GFN1-xTB (tight binding) gives GaAl2P3 in No. 156 a volume per atom of 21.8 Å³/atom.
PBE+U gives RbCoP3O9 in P-6c2 a volume per atom of 14.3 Å³/atom.
optB88-vdW predicts that TiNb2S4Se2 in No. 164 has a DOS within ~0.2 eV of E_F of 0.498 states/eV per atom.
PET-OMat-S+D3(BJ) (machine-learned potential) gives HfSnS2Se2 in No. 156 ((0001) in-plane biaxial strain of +3%, no out-of-plane cell relaxation) a strain energy of 19.52 meV/atom and a mean in-plane normal stress in the tension-positive convention of 4.071 GPa.
PBEsol gives Ni2Cu3 in I4/mmm (+1% uniaxial strain along [110]) a calculated VBM–CBM gap of 0.00 eV.
PBE gives LaYSc2O6 in No. 8 (-1% equibiaxial strain in (001)) a calculated smallest valence-to-conduction band gap at the same k-point of 3.432 eV.
PBE gives Cd4SSeTe2 in No. 6 a cell parameter a of 7.318 Å, a unit-cell edge length b of 4.470 Å, a lattice parameter c of 7.741 Å, a mass density of 5.350 g/cm3, an avg. NN distance r_NN of 2.668 Å and an angle β between the conventional lattice vectors a and c of 90.02 deg.
r2SCAN gives face-centered cubic Al (at p = 3 GPa) a volume per atom of 15.4 Å³/atom. When Al (Fm-3m) at ambient pressure is measured, the volume is 16.60 Å³/atom (diffraction).
PBE gives In2MnFeO6 in P-6m2 a maximum site-projected spin moment of 3.943 μB.
PBEsol gives Ga4PSb2As in No. 6 (remark: without LO-TO splitting) an ω_max(Γ) of 340 cm⁻¹.
r2SCAN predicts that AgGaMnO4 in No. 63 has a maximum site-projected spin moment of 3.610 μB.
LDA gives In2S3 in No. 166 (-1.5% equibiaxial strain in (0001)) a strain energy of 4.679 meV/atom and a mean in-plane normal stress in the tension-positive convention of -2.393 GPa.
PET-OMAD-S (machine-learned potential) predicts that NaNbS2 in No. 194 (-3% equibiaxial strain in (10-10)) (remark: without LO-TO splitting) has an ω_max(Γ) of 413 cm⁻¹.
PBE0@PBE gives tetragonal K2SnCl6 in No. 128 (+3% axial strain along [001] at fixed cross-section) a calculated smallest valence-to-conduction band gap at the same k-point of 4.940 eV.
PBE gives ordered Si0.5Ge0.5 in No. 119 a volume per atom of 17.3 Å³/atom.
HSE06 gives YGePI2 in No. 187 (at p = 6 GPa) a calculated smallest valence-to-conduction band gap at the same k-point of 0.779 eV.
PBEsol gives B2 LuAu a mass density of 14.66 g/cm3, an avg. NN distance r_NN of 3.013 Å, a cell parameter a of 3.479 Å and an average nearest-neighbor distance at the 8-coordinate Lu site of 3.013 Å. Experimentally, it has a = 3.495 Å (diffraction).
PBE+D3(BJ) gives TiMoS3Te in No. 156 (in the unit cell of ZrMoS3Te) an avg. NN distance r_NN of 2.479 Å and an average nearest-neighbor distance at the 3-coordinate Ti site of 2.373 Å.
MACE-MPA-0 (machine-learned potential) predicts that TiCr3Al2C2 in No. 156 (uniaxial strain ε = +1% along [11-20]) has a volume per atom of 11.8 Å³/atom.
PBE gives FeCo3 in No. 12 a DOS within ~0.2 eV of E_F of 0.921 states/eV per atom, a Fermi-surface average of v_F of 3.053 10⁵ m/s, a spin polarization near E_F of -66.10 % and a maximum site-projected spin moment of 2.557 μB.
PBE predicts that MnCoNiPb in No. 216 has a volume per atom of 14.6 Å³/atom.
PBEsol gives tetragonal perovskite PbTiO3 (remark: doubtful) a static ε_r of 78.3. When it is measured, the static permittivity is 190 (ceramic, bulk).
PBE gives δ-NbN (remark: without LO-TO splitting) an ω_max(Γ) of 362 cm⁻¹.
PET-OMat-S (machine-learned potential) predicts that SmO in No. 225 has a K_0 of 146 GPa.